Co5Ga2As2 [R-3m]; r2SCAN; crystallographic density D_x: 7.38 g cm⁻³; energy above the convex hull of competing phases: 193 meV atom⁻¹; atomisation energy per atom: 3.90 eV per atom; total density of states (TDOS) at E_F: 0.67 per eV per atom
Li2Ga2Ge2Si10Se2S [P-3m1]; r²SCAN+rVV10; V/N: 21 Å³/atom
InAlSeS [C2/c]; r2SCAN; V/N: 27 Å³/atom
CaC2-type barium peroxide; r2SCAN; V/N: 17 Å³/atom; vs expt.: volume = 16.52 Å³/atom (diffraction)
Al3SbTe3 [C2221]; HSE06; theoretical direct band gap: 1.89 eV
Lu2HfN3 [P-3m1]; r2SCAN; surface energy for the energetically favored orientation and termination: 1.47 J/m^2; WF of the most easily formed facet in its most stable termination: 1.77 eV
La2ThTe5(0 1 1) surface [Pnma]; r2SCAN (remark: on (011), N next to La, H to Te); DFT-r2SCAN energy of side-by-side NH3 dissociation products: 0.36 eV
Ge2SiO6 [P42/mnm]; HSEsol; net magnetic moment μ: 0.0 μB/atom